In4GaAlAs5P in Cm, #8 | PBEsol (remark: doubtful: it includes the strain energy of another functional's geometry) | formation energy per atom: -0.2 eV per atom
NiSi2 in Fm-3m, #225, (111)-oriented surface, thickness t = 18.7 Å | r²SCAN | density of states within about 0.2 eV of the Fermi energy: 0.281 states/eV per atom
HfSiC2 in R3m, #160, bismuth replacing hafnium, (0001) biaxial strain ε∥ = +2.25% (ordered-cell indexing), 1 of 7 sublattice sites | PBE | cell parameter a: 3.384 angstrom | unit-cell parameter c: 16.80 angstrom | avg. dopant–NN distance (4 neighbors): 2.297 angstrom | relative change in volume per atom: 1.266 %
CeRhAs in Pnma, (010) surface, 6.5 Å film | PET-OMat-S+D3(BJ) (machine-learned potential) | E_surf: 1.6 J/m^2
CuTaS3 in Pnma, #62 | AM05 | theoretical VBM–CBM gap: 0.3 eV [expt.: band gap 1.24 eV (photoluminescence)]
ZrTi3Nb2N6 in P4/mmm, #123, carbon replacing nitrogen (next to 6 Ti), 8.33% C doping | r²SCAN | cell parameter a: 3.098 angstrom | unit-cell parameter c: 13.09 angstrom | avg. dopant–NN distance (6 neighbors): 2.159 angstrom | relative change in volume per atom: 0.417 %
bcc Fe in Im-3m, (001) surface, 14.2 Å film | LDA | magnetic moment: 2.4 μB per atom
Si2CGe in R3m, (11-20) surface, 7.0 Å film | PBE+D3(BJ) | E_surf: 1.4 J/m^2
CuO in F-43m, N substituting for O, 12.5% N | r²SCAN | density of states within about 0.4 eV of the Fermi energy: 0.969 states/eV per atom
Sb4Se3Te3 in C2/m, #12 | PET-OMAD-S+D3(BJ) (machine-learned potential) (remark: without LO-TO splitting) | highest Γ-point phonon frequency: 184 cm^-1
Sb2Te3, Si substituting for Sb in a sheet, 25% Si | PBE | theoretical widest gap in the density of states around EF: 0.491 eV | theoretical energy gap between occupied and unoccupied states: 0.000 eV
ScInGaAlN4 in Pm, #6 | PBE | density: 4.954 g/cm^3 | average nearest-neighbour interatomic distance: 1.976 angstrom | cell parameter a: 5.302 angstrom | b: 3.344 angstrom | unit-cell parameter c: 5.909 angstrom | β angle of the conventional unit cell: 90.35 deg
SnSi5 in P3m1, #156, (11-20)-oriented surface, 8.0 Å thick hydrogen-passivated film | r²SCAN | EA: 3.4 eV
FeNiB2 in P21/m, #11 | r²SCAN | density of states within about 0.2 eV of the Fermi energy: 0.332 states/eV per atom
low cristobalite (SiO2), tin replacing silicon, 1 of 8 replaced | HSE06@PBE | theoretical widest gap in the density of states around EF: 5.980 eV | theoretical energy gap between occupied and unoccupied states: 5.980 eV [expt.: undoped SiO2 (amorphous, fused silica): band gap 9.0 eV (298 K)]
YGaAl2N4 in P3m1, #156, neutral vacant nitrogen site (next to 3 Al and 1 Ga), 32 atoms/cell | LDA (remark: doubtful) | total spin magnetic moment of the cell: 0.002 Bohr magnetons | maximum atom-resolved spin moment: 0.000 Bohr magnetons
In3AsSb2 in Imm2, (010) surface, 20.3 Å film | PBE+D3(BJ) | ionization potential: 4.6 eV
alpha-Si3N4 in P31c, #159, carbon replacing nitrogen (site 1 of 4), 1 of 16 replaced | PBEsol | total spin magnetic moment of the cell: 1 Bohr magnetons | maximum atom-resolved spin moment: 0.375 Bohr magnetons
CaMgSi in Pnma, #62, tantalum replacing calcium, 1 of 8 replaced | PBE (remark: doubtful: the moment doesn't fit the electron count, so bands are partly filled on this k-mesh) | theoretical energy gap between occupied and unoccupied states: 0.000 eV
NiAg in P-6m2, #187, (11-20)-oriented surface, thickness t = 6.8 Å | EAM (force field) | E_surf: 1.2 J/m^2
Au3CuSn4 in C2/m, #12, (100)-oriented surface, thickness t = 5.4 Å | PBE+D3 (remark: doubtful: it includes the strain energy of another functional's geometry) | E_surf: 1.2 J/m^2
InGa3Se2S2 in P3m1, #156, neutral sulfur-on-selenium antisite defect (site 1 of 2), 32-atom cell, chemical potentials of the pure elements | LDA (remark: doubtful: it includes the strain energy of another functional's geometry) | E_f: -0.3 eV
Zn5Se4Te in R3m | PET-OMat-S (machine-learned potential) | lowest optical-branch frequency at the BZ center (negative for an imaginary mode): 32.85 cm^-1
ScSbSeTe2 in Cm, sheet, 2 layers | PBE+D3(BJ) | ionization potential: 4.7 eV